At the GGA-PBEsol level, ScInYGaN4 (P2/m) (-1.6% uniaxial strain along [100]) shows an average volume per atom of 11.9 A^3/atom.

According to PBE+D3(BJ), hexagonal ReSe4V (#187) has a near-Fermi-level density of states (DOS, window half-width ≈ 0.2 eV) of 0.770 states/eV per atom, a degree of spin polarisation around EF of -4.28 % and a largest on-site spin moment of 0.464 μB.

According to SevenNet-0 (machine-learned potential), orthorhombic ordered Ga0.5Al0.5As0.5Sb0.5 (#25) has an average volume per atom of 26.7 A^3/atom.

At the GGA-PBEsol level, monoclinic GeN4Si2 (#6) (-3% uniaxial strain along [100]) shows a distance from Ge to its farthest first-shell neighbor of 1.826 Å and a mean transverse strain ε_trans of 0.854 %.

According to AM05, cubic iron platinum (FePt) (#221) (remark: not the ground state; doubtful: it includes the strain energy of another functional's geometry) has a formation energy from the elements of -0.01 eV per atom. When FePt (P4/mmm) is measured, the formation enthalpy is -45.9 kJ/mol (give or take 0.02).

According to LAK, orthorhombic O8VWZr2 (#65) has a magnetization M of 0.25 μ_B/atom.

At the GGA-PBE level, tetragonal CNNi2 (#123) (on the lattice of V2CN) shows an average nearest-neighbour interatomic distance of 2.068 Å and a mean distance between the nickel site and the 6 closest atoms of 2.069 Å.

At the PET-OMAD-S (machine-learned potential) level, monoclinic yttrium tantalate (YTaO4) (#12) (-2% uniaxial strain along [100]) shows an E(ε) − E(0) of 3.363 meV per atom and a uniaxial stress (tension positive) of -3.559 GPa.